[r²SCAN] W6CoPtNi4 (Amm2, #38), biaxial ε∥ = -4.5%, (100) plane: density of states within about 0.4 eV of the Fermi energy = 0.796 states/eV per atom, E(ε) − E(0) = 114.4 meV/atom, average in-plane stress (σxx + σyy)/2 (tensile > 0) = -30.12 GPa
[mBEEF] Ba3YZn4 (P4/mmm, #123) (remark: doubtful: it includes the strain energy of another functional's geometry): heat of formation = -0.19 eV atom⁻¹
[PET-OMat-S (machine-learned potential)] Pt3S3TeSe2 (Cm, #8), +1.6% biaxial (001) strain at constant perpendicular cell length (remark: doubtful: it relaxed to a cell whose proportions differ from the given one's by over 8%): E(ε) − E(0) = 3.217 meV/atom, average in-plane stress (σxx + σyy)/2 (tensile > 0) = 1.398 GPa
[PET-OMat-S (machine-learned potential)] Co5PtNi2 (I4/mmm, #139): arithmetic mean of the Voigt and Reuss shear moduli = 95.84 GPa, aggregate Young's modulus Y (VRH) = 237.0 GPa, elastic constant C11 = 229.9 GPa, elastic constant C12 = 124.0 GPa, elastic constant C13 = 106.5 GPa, elastic constant C33 = 218.4 GPa
[BEEF-vdW] NbAs (niobium arsenide) (I4_1md, #109), -1.5% uniaxial strain parallel to [110]: mean atomic volume = 17.7 Å3/atom; vs observed: unstrained NbAs (I41md): volume = 17.39 Å³/atom (diffraction)
[r²SCAN] stannite copper zinc germanium selenide: a-axis lattice constant = 5.579 Å, c-axis lattice parameter = 11.19 Å, theoretical density = 5.541 g/cm^3, mean distance to the closest neighbouring atom = 2.405 Å, d_min(Se–first shell) = 2.392 Å, longest Se bond length in the first coordination shell = 2.477 Å; vs observed: a = 5.606 Å (reported as stannite, Cu/Zn disorder likely, X-ray diffraction), density = 5.52 g/cm³ (stannite, X-ray)
[r²SCAN] SrPtCu4 (P-6m2): heat of formation = -0.26 eV atom⁻¹
[PET-OMat-S (machine-learned potential)] HfCoNiSi3 (R3m, #160): heat of formation = -0.51 eV atom⁻¹